Relaxed structures from a DFT study of interstitial As in AlN (P63mc); neutral

They can include metastable forms, forms that only their symmetry keeps from distorting, and reference structures, such as a clean host or a free molecule. Many lattices were held, and may come from another functional.

A supercell with the defect (36 Al, 1 As and 36 N atoms, net moment 1 μB), relaxed in r2SCAN:
73
Lattice="9.3154 0 0 4.6577 8.0673 0 0 0 9.952" pbc="T T T"
Al 6.194 1.796 0.018
Al 4.653 4.466 0.018
Al 10.872 4.496 0.024
Al 9.33 7.167 0.024
Al 12.4 7.159 0.03
Al 7.77 4.486 0.056
Al 1.476 0.851 1.606
N 3.157 1.821 1.728
N 9.2 1.837 1.68
N 6.192 7.047 1.681
N 6.196 1.8 1.898
N 4.657 4.464 1.898
N 7.77 4.485 1.945
N 10.868 4.472 1.921
N 9.308 7.175 1.921
N 12.416 7.167 1.92
Al 4.648 0.911 2.471
Al 7.769 0.916 2.452
Al 9.322 3.538 2.476
Al 3.113 3.57 2.471
Al 6.214 3.587 2.489
Al 4.678 6.27 2.452
Al 7.725 6.304 2.476
Al 10.866 6.273 2.509
As 1.863 1.077 3.82
N 4.784 0.91 4.387
N 7.754 0.925 4.352
N 6.239 3.602 4.392
N 9.331 3.563 4.409
N 3.18 3.689 4.387
N 4.678 6.254 4.352
N 7.75 6.3 4.409
N 10.883 6.284 4.396
Al 6.264 1.81 4.965
Al 4.7 4.52 4.965
Al 7.789 4.497 4.961
Al 10.892 4.49 4.971
Al 9.335 7.187 4.971
Al 12.464 7.195 4.95
Al 3.446 1.99 5.094
Al 9.097 1.865 5.205
Al 6.164 6.945 5.204
N 1.053 0.608 5.368
N 3.14 1.812 6.932
N 6.193 1.802 6.859
N 4.658 4.461 6.859
N 7.766 4.482 6.851
N 10.869 4.491 6.866
N 9.325 7.166 6.866
N 12.425 7.172 6.856
N 9.179 1.886 7.121
N 6.224 7.005 7.121
Al 1.496 0.863 7.219
Al 4.68 0.876 7.471
Al 7.687 0.872 7.508
Al 3.099 3.615 7.471
Al 6.223 3.592 7.466
Al 9.308 3.67 7.513
Al 4.599 6.22 7.509
Al 7.833 6.225 7.513
Al 10.879 6.281 7.462
N 4.685 0.876 9.336
N 3.101 3.62 9.336
N 7.688 0.856 9.361
N 6.223 3.593 9.368
N 9.32 3.667 9.371
N 4.585 6.231 9.361
N 7.835 6.239 9.371
N 10.869 6.276 9.367
N 1.537 0.888 9.46
Al 9.214 1.848 9.744
Al 6.207 7.056 9.744
Al 3.161 1.825 9.81

A supercell with the defect (96 Al, 1 As and 96 N atoms, net moment 1 μB), relaxed in r2SCAN:
193
Lattice="12.4205 0 0 6.2102 10.7565 0 0 0 14.928" pbc="T T T"
Al 7.766 4.483 0.008
Al 10.868 4.49 0.006
Al 9.323 7.167 0.006
Al 12.423 7.172 0.013
Al 15.522 7.17 0.01
Al 13.97 9.858 0.01
Al 1.501 0.867 1.696
N 3.176 1.833 1.742
N 12.317 1.831 1.718
N 7.744 9.751 1.718
N 6.223 1.801 1.887
N 9.303 1.798 1.882
N 4.672 4.488 1.888
N 7.772 4.487 1.904
N 10.879 4.483 1.907
N 13.972 4.465 1.9
N 6.209 7.157 1.882
N 9.322 7.179 1.907
N 12.425 7.173 1.908
N 15.524 7.169 1.908
N 10.853 9.868 1.9
N 13.971 9.859 1.908
N 17.082 9.862 1.884
Al 4.67 0.91 2.474
Al 7.767 0.898 2.482
Al 10.86 0.906 2.465
Al 12.424 3.548 2.489
Al 3.124 3.589 2.474
Al 6.221 3.591 2.486
Al 9.324 3.586 2.487
Al 4.662 6.277 2.482
Al 7.767 6.282 2.487
Al 10.873 6.277 2.49
Al 13.973 6.267 2.496
Al 6.215 8.952 2.465
Al 9.285 8.986 2.489
Al 12.414 8.968 2.496
Al 15.533 8.968 2.498
As 1.881 1.085 3.904
N 4.821 0.911 4.388
N 7.794 0.891 4.376
N 10.798 0.916 4.36
N 6.24 3.603 4.397
N 9.328 3.594 4.394
N 12.418 3.566 4.414
N 3.2 3.719 4.388
N 4.668 6.305 4.376
N 7.776 6.281 4.394
N 10.881 6.282 4.387
N 13.975 6.272 4.396
N 6.193 8.893 4.36
N 9.297 8.971 4.414
N 12.419 8.967 4.396
N 15.545 8.975 4.397
Al 6.314 1.808 4.992
Al 9.29 1.799 4.981
Al 7.788 4.496 4.986
Al 10.871 4.505 4.987
Al 13.992 4.476 4.995
Al 4.723 4.564 4.992
Al 6.203 7.146 4.981
Al 9.338 7.162 4.987
Al 12.429 7.176 4.981
Al 15.531 7.181 4.973
Al 10.872 9.879 4.995
Al 13.984 9.86 4.973
Al 17.122 9.885 4.987
Al 3.503 2.022 5.105
Al 12.16 1.863 5.203
Al 7.693 9.599 5.203
N 0.991 0.572 5.376
N 3.153 1.82 6.916
N 6.214 1.797 6.89
N 9.285 1.794 6.885
N 4.663 4.483 6.89
N 7.767 4.484 6.881
N 10.859 4.508 6.885
N 13.971 4.484 6.899
N 6.197 7.144 6.885
N 9.334 7.15 6.885
N 12.426 7.174 6.88
N 15.53 7.171 6.874
N 10.869 9.857 6.899
N 13.975 9.863 6.874
N 17.09 9.866 6.902
N 12.26 1.905 7.086
N 7.78 9.665 7.086
Al 1.485 0.858 7.263
Al 4.669 0.887 7.509
Al 7.754 0.893 7.479
Al 3.103 3.6 7.509
Al 6.219 3.59 7.476
Al 9.319 3.589 7.472
Al 4.65 6.269 7.479
Al 7.768 6.276 7.472
Al 10.876 6.279 7.477
Al 13.979 6.284 7.468
Al 12.432 8.964 7.468
Al 15.526 8.964 7.46
Al 10.805 0.893 7.553
Al 12.398 3.654 7.551
Al 6.176 8.911 7.553
Al 9.364 8.909 7.551
N 1.544 0.892 9.307
N 4.661 0.893 9.394
N 7.755 0.893 9.372
N 10.833 0.882 9.432
N 3.103 3.59 9.394
N 6.213 3.587 9.369
N 9.315 3.588 9.369
N 12.419 3.622 9.433
N 4.651 6.269 9.372
N 7.765 6.273 9.369
N 10.873 6.278 9.373
N 13.975 6.284 9.365
N 6.181 8.941 9.432
N 9.346 8.944 9.433
N 12.429 8.961 9.365
N 15.515 8.958 9.36
Al 3.076 1.776 9.932
Al 12.427 1.788 9.914
Al 7.762 9.868 9.914
Al 6.21 1.797 9.959
Al 9.293 1.801 9.972
Al 4.662 4.48 9.959
Al 7.763 4.482 9.959
Al 10.855 4.494 9.974
Al 13.978 4.502 9.969
Al 6.207 7.147 9.972
Al 9.319 7.153 9.975
Al 12.423 7.172 9.961
Al 15.523 7.172 9.959
Al 17.052 9.845 9.976
Al 10.888 9.854 9.969
Al 13.973 9.857 9.959
N 6.214 1.799 11.848
N 4.665 4.482 11.848
N 3.093 1.786 11.863
N 9.294 1.804 11.856
N 12.42 1.789 11.858
N 7.761 4.481 11.855
N 10.85 4.49 11.859
N 13.977 4.499 11.851
N 6.209 7.146 11.856
N 9.314 7.151 11.859
N 12.419 7.17 11.86
N 15.523 7.169 11.856
N 17.055 9.846 11.853
N 7.76 9.861 11.858
N 10.885 9.855 11.851
N 13.97 9.858 11.856
Al 1.544 0.891 12.44
Al 4.671 0.889 12.407
Al 7.756 0.894 12.444
Al 10.843 0.887 12.393
Al 3.106 3.601 12.407
Al 6.213 3.587 12.44
Al 12.417 3.606 12.395
Al 4.652 6.27 12.444
Al 6.19 8.946 12.393
Al 9.331 8.951 12.395
Al 9.309 3.59 12.45
Al 7.764 6.267 12.45
Al 10.869 6.275 12.456
Al 13.973 6.28 12.453
Al 12.425 8.96 12.453
Al 15.514 8.957 12.453
N 4.691 0.883 14.293
N 7.758 0.89 14.337
N 10.822 0.878 14.277
N 3.11 3.621 14.293
N 6.214 3.588 14.336
N 9.318 3.589 14.345
N 12.416 3.627 14.283
N 4.65 6.274 14.337
N 7.767 6.275 14.345
N 13.972 6.278 14.349
N 6.171 8.933 14.277
N 9.349 8.939 14.283
N 12.423 8.961 14.349
N 15.514 8.957 14.346
N 1.544 0.891 14.429
N 10.873 6.277 14.351
Al 3.192 1.843 14.81
Al 12.312 1.849 14.789
Al 7.757 9.738 14.788
Al 6.22 1.794 14.922
Al 9.3 1.792 14.918
Al 4.664 4.49 14.922
Al 13.971 4.483 14.919
Al 6.202 7.158 14.919
Al 10.868 9.857 14.919
Al 17.069 9.855 14.907

A supercell with the defect (36 Al, 1 As and 36 N atoms, net moment 1 μB), relaxed in HSE06 with r2SCAN's correction to the forces for the k-mesh:
73
Lattice="9.3133 0 0 4.6567 8.0656 0 0 0 9.9491" pbc="T T T"
Al 6.192 1.796 0.019
Al 4.652 4.465 0.019
Al 10.869 4.494 0.025
Al 9.327 7.166 0.025
Al 12.396 7.157 0.03
Al 7.768 4.485 0.057
Al 1.474 0.851 1.603
N 3.154 1.82 1.729
N 9.197 1.835 1.681
N 6.189 7.046 1.681
N 6.194 1.799 1.898
N 4.656 4.463 1.898
N 7.769 4.484 1.946
N 10.865 4.471 1.921
N 9.305 7.173 1.921
N 12.412 7.165 1.919
Al 4.646 0.91 2.471
Al 7.767 0.915 2.45
Al 9.321 3.535 2.476
Al 3.112 3.567 2.471
Al 6.212 3.586 2.488
Al 4.676 6.269 2.45
Al 7.722 6.304 2.476
Al 10.862 6.271 2.509
As 1.874 1.083 3.817
N 4.785 0.91 4.387
N 7.754 0.924 4.351
N 6.238 3.602 4.391
N 9.33 3.559 4.409
N 3.181 3.69 4.387
N 4.677 6.254 4.351
N 7.747 6.302 4.409
N 10.879 6.281 4.395
Al 12.46 7.193 4.948
Al 6.265 1.81 4.963
Al 4.7 4.52 4.963
Al 7.789 4.497 4.958
Al 10.89 4.488 4.969
Al 9.332 7.186 4.969
Al 3.453 1.993 5.098
Al 9.093 1.863 5.205
Al 6.16 6.943 5.205
N 1.061 0.613 5.355
N 7.763 4.481 6.847
N 3.14 1.812 6.933
N 6.192 1.801 6.857
N 4.657 4.46 6.857
N 10.866 4.489 6.864
N 9.322 7.164 6.864
N 12.421 7.17 6.853
N 9.178 1.883 7.118
N 6.221 7.005 7.118
Al 1.496 0.863 7.211
Al 4.68 0.875 7.47
Al 7.684 0.871 7.506
Al 3.099 3.615 7.47
Al 6.221 3.592 7.463
Al 9.306 3.668 7.509
Al 4.597 6.219 7.506
Al 7.83 6.224 7.509
Al 10.876 6.279 7.46
N 4.684 0.876 9.334
N 3.1 3.62 9.334
N 7.686 0.856 9.358
N 6.221 3.593 9.366
N 9.318 3.665 9.367
N 4.583 6.229 9.358
N 7.832 6.237 9.367
N 10.866 6.274 9.364
N 1.537 0.888 9.459
Al 9.211 1.847 9.74
Al 6.205 7.054 9.74
Al 3.16 1.824 9.806

A supercell with the defect (36 Al, 1 As and 36 N atoms, net moment 1 μB), relaxed in PBEsol with r2SCAN's correction to the forces for the k-mesh:
73
Lattice="9.3391 0 0 4.6695 8.0879 0 0 0 9.9644" pbc="T T T"
Al 6.209 1.802 0.022
Al 4.665 4.476 0.022
Al 10.901 4.509 0.028
Al 9.355 7.186 0.028
Al 12.43 7.177 0.032
Al 7.79 4.498 0.062
Al 1.469 0.847 1.584
N 3.153 1.819 1.726
N 9.218 1.843 1.669
N 6.206 7.059 1.668
N 6.206 1.802 1.906
N 4.665 4.472 1.906
N 10.895 4.483 1.928
N 9.331 7.192 1.929
N 12.446 7.185 1.926
N 7.791 4.497 1.955
Al 4.65 0.912 2.478
Al 7.79 0.918 2.453
Al 9.348 3.54 2.48
Al 3.115 3.57 2.478
Al 6.228 3.596 2.492
Al 4.691 6.286 2.453
Al 7.741 6.325 2.48
Al 10.892 6.288 2.514
As 1.87 1.081 3.807
N 4.793 0.913 4.397
N 7.78 0.929 4.357
N 6.256 3.612 4.397
N 9.358 3.571 4.416
N 3.187 3.697 4.397
N 4.695 6.275 4.357
N 7.771 6.32 4.416
N 10.913 6.301 4.403
Al 6.282 1.817 4.969
Al 4.715 4.532 4.969
Al 7.81 4.509 4.96
Al 10.92 4.502 4.975
Al 9.359 7.206 4.975
Al 12.498 7.215 4.953
Al 3.448 1.991 5.114
Al 9.125 1.872 5.217
Al 6.184 6.966 5.216
N 1.075 0.621 5.39
N 6.209 1.808 6.866
N 4.672 4.471 6.866
N 7.785 4.493 6.854
N 10.898 4.503 6.874
N 9.35 7.185 6.874
N 12.455 7.19 6.86
N 3.15 1.817 6.959
N 9.203 1.89 7.145
N 6.239 7.024 7.145
Al 1.504 0.868 7.253
Al 4.697 0.877 7.481
Al 7.702 0.871 7.514
Al 3.109 3.629 7.481
Al 6.24 3.602 7.474
Al 9.333 3.686 7.519
Al 4.605 6.234 7.514
Al 7.859 6.239 7.519
Al 10.908 6.297 7.472
N 4.7 0.876 9.351
N 7.702 0.855 9.373
N 3.109 3.633 9.351
N 6.24 3.604 9.382
N 9.345 3.683 9.382
N 4.59 6.244 9.372
N 7.862 6.253 9.382
N 10.898 6.292 9.38
N 1.54 0.89 9.455
Al 9.231 1.857 9.733
Al 6.224 7.066 9.733
Al 3.17 1.83 9.81
